Computed values

With LDA, we obtain for CeIrGa3 (space group Fmm2, No. 42) a density of states within about 0.4 eV of the Fermi level of 1.612 states/eV per atom.
With r2SCAN+rVV10, we obtain for α-GeSe (space group Pnma) (-0.5% uniaxial strain along [010]) (remark: without LO-TO splitting) a highest zone-center phonon frequency of 237 cm⁻¹. In experiments on unstrained GeSe (gamma, hexagonal layered, P63mc), the highest zone-centre phonon is 269 cm⁻¹ (Raman spectroscopy).
Calculations on WV3N4 (space group Pmm2, No. 25) with HSE06 (remark: doubtful: it includes the strain energy of another functional's geometry) yield a formation energy of -1.1 eV per atom.
With r2SCAN+SOC, we obtain for SrAgIn2 (space group R3m) a density of states within about 0.2 eV of the Fermi level of 0.370 states/eV per atom and a mean Fermi velocity of 7.551 10⁵ m/s.
With MACE-MPA-0 (machine-learned potential), we obtain for La2HfZrGe2 (space group C2/m) a volume of 26 Å³ per atom.
Calculations on Cu2HgPbSe4 (space group I-42m, No. 121) with PET-OMat-S (machine-learned potential) yield a lowest optical phonon at the zone centre (negative if imaginary) of 40.38 cm⁻¹.
Calculations on Zr4Si2CN (space group P-3m1) (on the lattice of Ti4Si2CN) with HSE06 yield a density of states within about 0.2 eV of the Fermi level of 0.247 states/eV per atom.
Calculations on GdSbO4 (space group P2/c, No. 13) with PBEsol yield a mean distance from the Sb site to its 6 nearest neighbours of 2.025 Å.